crystal & space group & theory & cell volume per atom [Å^3/atom] & measured \\
\hline
ZnSnSe2 & P4mm & LDA & 23.9 & - \\
AgTe & P6₃/mmc, hexagonal & PET-OMat-S (machine-learned potential) & 25.5 & AgTe (Pnma): volume = 25.74 Å³/atom (diffraction) \\
CoGe & R3̄m, rhombohedral & GGA-PBEsol & 12.3 & - \\
rutile WO2 & P42/mnm & GGA-PBE & 11.3 & WO2 (P21/c): volume = 11.09 Å³/atom (diffraction) \\